When orthorhombic rubidium strontium bromide (Rb2SrBr4) (space group Cmce) is calculated with r²SCAN, the mean atomic volume is 42.4 Å3/atom.
When cubic Sc-Hf-Rh compound ScHfRh2 (space group Fm-3m) is calculated with r²SCAN, the mean atomic volume is 16.9 Å3/atom.
We ran r2SCAN+rVV10 on Y2GaSe (space group P63/mmc) and found that its mean atomic volume is 25.0 Å3/atom.
When tetragonal silver palladium fluoride (Ag2PdF4) (space group I4/mmm) is calculated with r²SCAN, the mean atomic volume is 15.0 Å3/atom.
When monoclinic strontium metaniobate (space group C2/c) is calculated with HSE, the mean atomic volume is 12.9 Å3/atom. In the lab, SrNb2O6 (P21/c) shows a volume of 13.18 Å³/atom (diffraction).
When ScTi4N5 (space group Immm) is calculated with r²SCAN, the mean atomic volume is 9.8 Å3/atom.
We ran r2SCAN+rVV10 on rhombohedral ordered PbSe0.25S0.75 (space group R-3m) and found that its mean atomic volume is 27.0 Å3/atom.
When NaYTe4 (space group P4/nbm) is calculated with r2SCAN+rVV10, the mean atomic volume is 30.5 Å3/atom.
When monoclinic La-Cu-Ga compound La2Cu7Ga3 (space group P2/m) is calculated with r²SCAN, the mean atomic volume is 16.3 Å3/atom.
When orthorhombic ZnInGeAs3 (space group C222_1) is calculated with r²SCAN, the mean atomic volume is 24.4 Å3/atom.
When trigonal neodymium zinc iodide (NdZnI) (space group P-3m1) is calculated with rev-vdW-DF2, the mean atomic volume is 30.5 Å3/atom.
When trigonal lanthanum magnesium titanium oxide (La10MgTi7O30) (space group P3) is calculated with r2SCAN+rVV10, the mean atomic volume is 12.2 Å3/atom.
When trigonal Ge2As2Te5 (space group P-3m1) is calculated with r2SCAN+rVV10, the mean atomic volume is 27.4 Å3/atom.
We ran r2SCANh on Ti15VS32 (space group C2/m) and found that its mean atomic volume is 19.6 Å3/atom.
We ran r²SCAN on cubic In-Sn compound InSn7 (space group P-43m) and found that its mean atomic volume is 35.4 Å3/atom.
We ran r²SCAN on tetragonal Tl2HgSiSe4 (space group I-42m) and found that its mean atomic volume is 27.7 Å3/atom.
We ran r2SCANh on triclinic Ga18O19(AsO4)5(NO3) (space group P1) and found that its mean atomic volume is 11.2 Å3/atom.
When tetragonal Ta-Mo-Co compound Ta5Mo4Co (space group P4/mmm) is calculated with GGA-PBEsol, the mean atomic volume is 15.9 Å3/atom.
We ran DFT-LDA on hexagonal Ca-Ni-Zn-Al compound CaNi3ZnAl (space group P-6m2) and found that its mean atomic volume is 14.0 Å3/atom.
We ran r²SCAN on Pd6Ag3Ge (space group P21/m) and found that its mean atomic volume is 15.7 Å3/atom.
When tetragonal Ag3SbS4 (space group I-42m) is calculated with r²SCAN, the mean atomic volume is 24.2 Å3/atom.
We ran r²SCAN on trigonal titanium nitride (Ti6N) (space group P-31m) and found that its mean atomic volume is 15.4 Å3/atom.
When tetragonal lutetium bismuth oxide (LuBiO4) (space group P42_12) is calculated with B3LYP, the mean atomic volume is 13.0 Å3/atom.
We ran r2SCAN+rVV10 on Ca(OH)Cl (space group P63mc) and found that its mean atomic volume is 15.6 Å3/atom.